AM05 run on Sr2Ir2GaSi [P4mm], neutral Ir vacancy, 24-atom cell finished: electronic DOS in a window of about ±0.4 eV centered on the Fermi energy = 0.522 states/eV per atom
GGA-PBEsol run on Pt5PdGe2Si [Amm2, #38], (010) slab, 11.4 Å slab finished: vacuum work function = 5.02 eV
optB88-vdW run on Sr5Pb3F [Fmmm, #69], antimony-on-lead substitution (9-fold site), 1 in every 12 substituted (remark: doubtful: it includes the strain energy of another functional's geometry) finished: substitution energy E_sub = -1.33 eV
HSE06 hybrid DFT run on V3CrSe8 [R-3m], sheet, 1 layer (remark: doubtful: it includes the strain energy of another functional's geometry) finished: ΔE_f = -0.82 eV/atom
HSE06 hybrid DFT run on MgCuS2 [P3m1, #156] finished: calculated band gap E_g = 0.00 eV
GGA-PBEsol run on Sc2Zn3Al [P63/mmc, #194], (10-10) slab, 4.5 Å slab finished: surface energy = 1.48 J/m^2
HSE06 hybrid DFT run on ZrSiSe4 [I41/a, #88] finished: ΔE_f = -0.79 eV/atom
MACE-MPA-0 (machine-learned potential) run on Y2FeAl2Ga4 [I4/mmm, #139] finished: ΔE_f = -0.50 eV/atom
PET-OMAD-S (machine-learned potential) run on MgGa [P-6m2, #187] finished: average volume per atom = 19.1 A^3/atom [experiment: MgGa (I41/a): volume = 19.16 Å³/atom (diffraction)]
AM05 run on In7P6As [Imm2, #44], germanium-on-indium substitution (site 3 of 4), 1 in every 14 substituted (remark: doubtful: it includes the strain energy of another functional's geometry) finished: substitution energy E_sub = 0.99 eV
HSE03 run on MgCd4Se2Te3 [R3m, #160], (11-20) slab, 6.7 Å slab finished: calculated min. direct gap = 2.203 eV
HSE06 hybrid DFT run on strontium pyrotantalate [Cmcm, #63] finished: calculated band gap E_g = 4.39 eV [experiment: band gap = 4.6 eV (powder)]
HISS run on ZrFe5Ga7 [C2, #5] finished: electronic DOS in a window of about ±0.4 eV centered on the Fermi energy = 0.258 states/eV per atom, DOS spin polarization near E_F = -17.58 %, largest atomic spin magnetic moment = 3.058 Bohr magnetons
HSE06 hybrid DFT run on Na2GaI3 [Immm, #71], sulfur-on-iodine substitution (site 2 of 2), 1 in every 27 substituted finished: substitution energy E_sub = 1.48 eV
GGA-PBEsol run on Fe2RuB3 [R32, #155] finished: ΔE_f = -0.26 eV/atom
r2SCAN meta-GGA run on barium bismuthate [P-1, #2], tin-on-bismuth substitution (site 2 of 2), 1 in every 6 substituted finished: electronic DOS in a window of about ±0.4 eV centered on the Fermi energy = 0.109 states/eV per atom
HSE06 hybrid DFT run on AgAlSiSe4 [I-4] finished: ΔE_f = -0.66 eV/atom
HSE06 hybrid DFT run on CrRh [P4/mmm, #123], palladium-on-rhodium substitution, 1 in every 16 substituted finished: electronic DOS in a window of about ±0.4 eV centered on the Fermi energy = 0.506 states/eV per atom
BEEF-vdW run on PtAuMg2 [R-3m, #166] finished: electronic DOS in a window of about ±0.4 eV centered on the Fermi energy = 0.376 states/eV per atom
HSE06 hybrid DFT run on Ca2RhAl3 [P63/mmc], (10-10) surface, 14.4 Å film (remark: doubtful: it includes the strain energy of another functional's geometry) finished: surface energy = 0.92 J/m^2
HSE06 hybrid DFT run on Hf2Ni4ZnGa, (10-10)-oriented film, ≈10 Å thick, Ni → Co substitution at the outermost Ni sites finished: DOS spin polarization near E_F = 5.57 %, largest atomic spin magnetic moment = 1.851 Bohr magnetons
MS-PBEl run on RuCo2PtAl4 [R-3m], (11-20) surface, 4.1 Å film finished: electronic DOS in a window of about ±0.2 eV centered on the Fermi energy = 0.658 states/eV per atom, DOS spin polarization near E_F = -27.52 %, largest atomic spin magnetic moment = 1.485 Bohr magnetons
DFT-LDA run on CdZn2SSe2 [I-4m2, #119] finished: directional harmonic mean hole mass ⟨1/m_h*⟩⁻¹ = 0.222 m_e
r2SCAN+rVV10 run on MoMnAs [F-43m, #216], (110) slab, 9.9 Å slab (remark: doubtful: it includes the strain energy of another functional's geometry) finished: surface energy = 2.21 J/m^2
DFT-LDA run on LiTl2TiCl6 [R-3, #148], (10-10) slab, 4.0 Å slab (remark: doubtful: the smearing may have much effect on the result) finished: ionization potential = 3.90 eV
GGA-PBEsol run on Ta2NiSi2 [C2/m, #12] finished: elastic-constant Debye temperature T_D = 479.9 K
r2SCAN meta-GGA run on Cd4Hg4S5Te3 [Pm, #6], zinc-on-cadmium substitution (site 1 of 4), 1 in every 8 substituted finished: cell length a = 7.481 Å, b-axis lattice constant = 4.326 Å, unit-cell parameter c = 14.43 Å, average distance from the dopant site to its 4 nearest neighbors = 2.519 Å, per-atom volume change ΔV/V_0 = -1.386 %
PET-OMat-S (machine-learned potential) run on Cu2Rh2Al7 [C2/m, #12] finished: average volume per atom = 14.5 A^3/atom
DFT-LDA run on Bi3SbTe6 [P21/m, #11], (010) slab, 4.3 Å slab finished: conduction band minimum below the vacuum level = 4.08 eV
GGA-PBEsol run on TiCu2 [P63/mmc], (10-10) surface, 4.2 Å film finished: surface energy = 1.88 J/m^2
r2SCAN meta-GGA run on BaPt2GeBi [P21/m, #11], (010) slab, 4.7 Å slab finished: mean NN distance = 2.632 Å, slab thickness d between the centres of the outermost atoms = 3.106 Å, min. internuclear distance = 2.479 Å
DFT-LDA run on Ir3Co4 [R-3m, #166], (11-20) slab, 3.9 Å slab finished: vacuum work function = 4.45 eV